crystal, space group, system, theory, remark, result, experiment
Ag2Te3, "C2, No. 5", "gap: HSE06, wavelength: 2000, thickness: 500", r²SCAN+rVV10, -, computed Kane energy of the transition across the least direct gap 1.76 eV, -
In2SiF6, "C2/m, No. 12", -, r²SCAN+rVV10, -, magnetic moment 0.00 μB per atom, -
Ir2GaGe, Fm-3m, -, DFT-PBEsol, -, volume 14.1 Å³ per atom, -
TaAcO4, "Cmc21, No. 36", -, "r²SCAN, of the electrons alone, at long wavelengths", -, refractive index 2.128; birefringence 0.067, -
SrClF (strontium chlorofluoride), "P-62m, No. 189", -, DFT-r2SCAN, without LO-TO splitting, highest zone-center phonon 267 cm⁻¹, -
ScHfTe4I, Pmm2, -, r²SCAN+rVV10, -, width of the hyperbolic range of photon energy 0.00 eV; chroma C* 4; lightness L* 63; redness a* 1; yellowness b* -3; share of sunlight that a flat surface absorbs 65 %, -
SrHf2S4, P2/m, -, DFT-r2SCAN, -, least plasma energy over polarisations 1.58 eV; share of sunlight that a flat surface absorbs 58 %; plasmonic quality −ε1/ε2 at 633 nm 0.00; reflectance at 633 nm 14 %; transmittance of daylight through a film 10 nm thick 80 %; contrast of the reflectance between polarisations at 633 nm 26 points, -
PtNaH2, "P4/mmm, No. 123", -, DFT-PBEsol, -, phonon-limited resistivity at 300 K 3.6 μΩ cm, -
HgBaSbH, "P3m1, No. 156", -, DFT-HSE06, -, computed least direct gap 0.53 eV; density 7.39 g/cm³; energy above competing phases -10 meV/atom, -
AlGaPtLi, "F-43m, No. 216", -, DFT-PBEsol, -, volume 13.8 Å³ per atom, -
K3Y(BO3)2, Pnnm, -, G0W0@r²SCAN, -, least direct gap by G0W0 from r2SCAN 6.01 eV; excess of the least direct gap over the band gap by G0W0 from r2SCAN 0.00 eV, -
r-boron monosulfide, "R-3m, No. 166", -, r²SCAN+rVV10, -, density-of-states mass of the electrons 2.84 mₑ; electron mass in the lightest direction 0.35 mₑ; electron mass in the heaviest direction 1.07 mₑ; electrons' distance to the next band at their edge 0.86 eV; density-of-states mass of the holes 0.93 mₑ; hole mass in the lightest direction 0.26 mₑ, "hole mass 0.93 m_e (in the basal plane, 295 K, micro-ARPES)"